First-principles data

We ran PBE on GaAlAsSb [R3m] (+1% biaxial strain in the (0001) plane) (remark: without LO-TO splitting) and found that its highest optical phonon frequency at Γ is 309 cm⁻¹. As measured, GaN (F-43m) has a highest zone-centre phonon of 552 cm⁻¹. We ran PBEsol on rock-salt GaN [Fm-3m] (remark: without LO-TO splitting) and found that its highest optical phonon frequency at Γ is 242 cm⁻¹. Experimentally, PbF2 (Fm-3m) has a highest zone-centre phonon of 257 cm⁻¹ (300 K, Raman scattering). When cubic PbF2 is calculated with PBE (remark: without LO-TO splitting), the highest optical phonon frequency at Γ is 237 cm⁻¹. Measurements on NbC (Fm-3m) find a zone-centre TO phonon of 17 THz (zone-centre optical mode, TO and LO not distinguished). When rock-salt NbC is calculated with rSCAN (remark: without LO-TO splitting), the highest optical phonon frequency at Γ is 519 cm⁻¹.